Simulation summary

At the LAK level, GaBN<sub>2</sub> in Amm2 shows a hole mass (harmonic mean over directions) of 1.934 m_e.

According to r2SCAN meta-GGA, SnCr<sub>2</sub>MnO<sub>6</sub> in R3 has a largest spin moment on one atom of 4.269 μB.

At the vdW-DF-C09 level, Cd<sub>2</sub>Zn<sub>2</sub>SSe<sub>2</sub>Te in Amm2 shows a hole mass (harmonic mean over directions) of 0.190 m_e.

According to HSE06 hybrid DFT, Nb<sub>2</sub>GaInO<sub>8</sub> in P2 (remark: doubtful: it includes the strain energy of another functional's geometry) has an energy of mixing from InNbO4 and GaNbO4 in the P2/c structure of 14.98 meV/atom.

According to r2SCAN+rVV10, CoCrHf in Amm2 has a density of states within about 0.4 eV of the Fermi level of 1.017 states/eV per atom.

According to SG4, Ag<sub>2</sub>CaTeSe<sub>4</sub> in Imma (remark: doubtful: it includes the strain energy of another functional's geometry) has a formation energy of -0.5 eV per atom.

According to sX-LDA, a (1 0 0)-oriented lithium tungsten oxide-IV surface in C2/c (9.8 Å film) has an ionization potential of 7.2 eV.

According to SevenNet-l3i5 (machine-learned potential), a neutral indium antisite on the nickel site (InNi) in In<sub>2</sub>Cu<sub>2</sub>NiRhZr<sub>2</sub> in P-4m2 (32-atom cell, from the pure elements) has a formation energy of 1.1 eV.

According to CHGNet 0.3.0 (machine-learned potential), CoRb<sub>2</sub>F<sub>6</sub> in Fm-3m has a volume of 18 Å³ per atom. Measurements on it find a volume of 16.82 Å³/atom (diffraction).

According to r2SCAN meta-GGA, a neutral nickel vacancy (VNi) in AgNiSr<sub>3</sub> in P-1 (30-atom cell) has a mean outward shift of the defect site's first shell of neighbours of 0.313 Å and a largest shift of a host atom of 0.453 Å.

At the DFT-LDA level, a (1 1 0)-oriented quaternary Heusler SnCoRhMn surface (8.6 Å film) shows a net magnetic moment of 1.1 μB per atom.

At the HSE06 hybrid DFT level, a (11-20)-oriented Al<sub>2</sub>Ga<sub>3</sub>N<sub>2</sub>As<sub>3</sub> surface in R3m (3.7 Å film) shows a calculated smallest direct gap of 2.967 eV.

At the DFT (PBEsol) level, ScRa<sub>2</sub>SbO<sub>6</sub> in Fm-3m shows a static dielectric constant of 21.

At the r2SCAN meta-GGA level, an oxygen-on-carbon substitution (OC) in Nb<sub>8</sub>CN<sub>4</sub> in P4/mmm (1 in 4) shows a lattice constant a of 4.357 Å, a lattice constant c of 8.777 Å, a mean distance from the doped site to its 6 nearest neighbours of 2.278 Å and a change in volume per atom of -0.324 %.

At the N12 level, a (0 1 0)-oriented Bi<sub>2</sub>Pb<sub>2</sub>RbCs surface in Imm2 (10.5 Å film) shows an ionization potential of 3.1 eV.

According to PET-OMat-S (machine-learned potential), a neutral zinc vacancy (VZn) in GaZn<sub>2</sub>Ag<sub>9</sub> in P4/mmm (24-atom cell, from the pure elements) has a formation energy of 0.8 eV.

According to r2SCAN meta-GGA, a (1 0 1)-oriented CoTa<sub>4</sub>P surface in P4/mcc (7.7 Å film) has a mean distance to the nearest neighbour of 2.495 Å, a distance between the film's outermost nuclei of 6.273 Å and a shortest distance between two atoms of 2.344 Å.

According to r2SCAN meta-GGA, a neutral lanthanum vacancy (VLa) in Pd<sub>4</sub>LaSr<sub>3</sub> in P4/mmm (32-atom cell) has a mean outward shift of the defect site's first shell of neighbours of 0.338 Å and a largest shift of a host atom of 0.892 Å.

According to HISS+SOC, the (11-20) surface of AuCuGa2O4 in P-6m2 (7.5 Å film) has a calculated band gap of 1.8 eV.

According to HSE06 hybrid DFT, the (100) surface of BaPd2InGe in P4/nmm (9.0 Å film) has a work function of 3.3 eV.

At the rVV10 level, a sheet of YHBrI in P-3m1 (1 layer) (remark: doubtful) shows an electron affinity of 2.9 eV.

According to DFT (PBEsol), Al<sub>5</sub>ScN<sub>6</sub> in P31m has an elastic constant C33 of 274.4 GPa, an elastic constant C44 of 101.9 GPa, a Poisson's ratio (Hill average) of 0.283, a longitudinal speed of sound in a polycrystal of 9.766 km/s, a transverse speed of sound in a polycrystal of 5.370 km/s and an elastic Debye temperature of 801.4 K.

At the AM05 level, Cd substituting for In (site 1 of 2) in InGaPAs in P2 (1 in 6) shows a calculated widest gap near the Fermi level of 0.320 eV and a calculated gap between filled and empty levels of 0.000 eV.

According to PET-OMAD-S (machine-learned potential), a neutral gallium antisite on the yttrium site (GaY) in Al<sub>3</sub>Ga<sub>3</sub>Y<sub>2</sub> in Pmmm (32-atom cell, from the pure elements) has a formation energy of 2.9 eV.